DFT results

As measured, Ge (Fd-3m) at ambient pressure has a volume of 22.64 Å³/atom (298 K, diffraction). Within DFT-LDA, diamond-cubic Ge (at 3 GPa) is found to have a volume per atom of 21.0 Å^3/atom.
Al₄Nb₇Mo intermetallic (space group No. 139) was studied in DFT (PBEsol), where its volume per atom equals 16.6 Å^3/atom.